We ran SCAN+rVV10 on a neutral Al-on-Fe antisite defect in Al3Fe2 in I4/mmm (25-atom cell) and found that its density of states within about 0.4 eV of the Fermi level is 0.382 states/eV per atom, its spin polarisation near the Fermi level is -1.32 %, its net spin moment of the cell is 1.628 μB and its largest spin moment on one atom is 0.934 μB. We ran PBEsol on Ti2GeN in R-3m and found that its bulk modulus is 173 GPa. As measured, GeO2 (P42/mnm) has a band gap of 4.68 eV (rutile, 10 K, optical absorption). We ran CAM-B3LYP on tetragonal germanium dioxide and found that its calculated widest gap near the Fermi level is 6.963 eV and its calculated gap between filled and empty levels is 6.963 eV. When a neutral missing Se atom (site 5 of 6) in Mo2Se6V in Cm (27-atom cell) is calculated with rVV10, the density of states within about 0.4 eV of the Fermi level is 0.399 states/eV per atom, the net spin moment of the cell is 0.000 μB and the largest spin moment on one atom is 0.000 μB. We ran r2SCAN on a neutral Se vacancy in Y2CuSe in P21/m (32-atom cell) and found that its mean outward shift of the defect site's first shell of neighbours is -0.048 Å and its largest shift of a host atom is 0.077 Å. We ran r2SCAN on AsCaCu in P-62m and found that its volume is 18.8 Å³/atom. We ran HSE06 on the (010) surface of MgCd2Zn2S5 in Imm2 (7.9 Å film) and found that its mean distance to the nearest neighbour is 2.377 Å, its distance between the film's outermost nuclei is 6.606 Å and its shortest distance between two atoms is 2.295 Å. We ran HSE06 on an Au-on-Pd substitution in A15 PdTi3 (1 in 8) and found that its substitution energy is 0.05 eV. When a Ga-on-Zn substitution in RhRuSnZn in F-43m (1 in 8) is calculated with r2SCAN, the density of states within about 0.4 eV of the Fermi level is 0.287 states/eV per atom. We ran PBEsol+DMFT on Al2Ni3Pd6Pt5 in C2 and found that its calculated band gap is 0.00 eV. When the (110) face of lanthanum antimonide in P4/mmm (14.6 Å film) is calculated with r2SCAN (remark: doubtful), the work function is 3.43 eV. We ran r2SCAN on neutral O in an interstitial position in Bi3Pd12Zr in P4/mmm (32-atom cell, from the pure elements) and found that its defect formation energy is -1.13 eV.